Simulation summary

- Y<sub>2</sub>FeC<sub>2</sub> [C2/m, No. 12]: r2SCAN+rVV10 D(E) averaged from about 0.2 eV below to about 0.2 eV above E<sub>F</sub> 0.452 states/eV per atom, spin polarization near the Fermi level -34.65 %, max. atomic spin moment m<sub>s</sub> 1.869 Bohr magnetons
- LaYSbBi [R3m], Zr substituting for La, 25% Zr: r2SCAN D(E) averaged from about 0.4 eV below to about 0.4 eV above E<sub>F</sub> 0.264 states/eV per atom
- Ta6VFe [I4/mmm], (100) surface, 8.9 Å film: r2SCAN nearest-neighbor distance averaged over all atoms 2.616 Å, film thickness measured between the outermost atomic centers 6.625 Å, minimum interatomic distance 2.452 Å
- ilmenite-type zinc tin trioxide [R-3, No. 148], Be<sub>Sn</sub> center, substitution level 1/8: r2SCAN calculated max. energy gap near E<sub>F</sub> 2.086 eV, calculated energy gap between occupied and unoccupied states 0.221 eV [expt.: undoped ZnSnO3 (R-3): band gap 3.7 eV (powder, optical absorption)]
- TiNb<sub>2</sub>C [P6<sub>3</sub>/mmc, No. 194], (10-10) facet, 8.0 Å thick film: HSE06 work function 3.2 eV
- RbAuTe [P6<sub>3</sub>/mmc, No. 194]: r2SCAN cell volume per atom 34 Å^3/atom [expt.: volume 32.81 Å³/atom (diffraction)]
- Ba<sub>2</sub>PtCuZn<sub>6</sub> [R-3m, No. 166]: PBEsol (remark: without LO-TO splitting) highest Γ-point phonon frequency 272 cm⁻¹
- SnSe<sub>3</sub> [P2<sub>1</sub>/m, No. 11], (100) facet, 16.8 Å thick film: LDA (remark: doubtful: it includes the strain energy of another functional's geometry) surface energy 0.3 J m⁻²